crystal  space group  method  result  experiment
C30H24N10O2  P-1  HSE06 hybrid DFT  calculated E_g (direct) 2.98 eV; calculated SOC-corrected band gap 2.96 eV  -
Au2PtF8  P2_1/c  HSE06 hybrid DFT  calculated E_g (direct) 2.60 eV; calculated SOC-corrected band gap 2.02 eV  -
VCrGaO6  P4_2nm  HSE06 hybrid DFT  calculated E_g (direct) 1.50 eV  -
Ni2PbF6  P-31m  HSE06 hybrid DFT  calculated E_g (direct) 5.71 eV; calculated SOC-corrected band gap 5.37 eV  -
lanthanum niobate (LaNbO4)  I4_1/a  GW (G0W0@r²SCAN)  calculated E_g (direct) 6.41 eV; renormalisation factor Z at the valence-band maximum 0.76; quasiparticle renormalization factor Z at the CBM 0.80; calculated SOC-corrected band gap 6.41 eV; calculated E_g^dir (with SOC) 6.41 eV  LaNbO4 (C2/c): optical gap 4.35 eV (from a fit that allows for excitons, at an unstated temperature, by diffuse reflectance, on a powder); LaNbO4 (monoclinic fergusonite, C2/c): band gap 4.35 eV (powder, UV-vis diffuse reflectance)
VLaF6  Fm-3m  HSE06 hybrid DFT  calculated E_g (direct) 3.73 eV  -
Cu2MoO4(SeO3)  P21/c  HSE06 hybrid DFT  calculated E_g (direct) 3.51 eV  -
TiNa3Cl7  Cm  HSE06 hybrid DFT  calculated E_g (direct) 2.65 eV; calculated SOC-corrected band gap 2.64 eV  -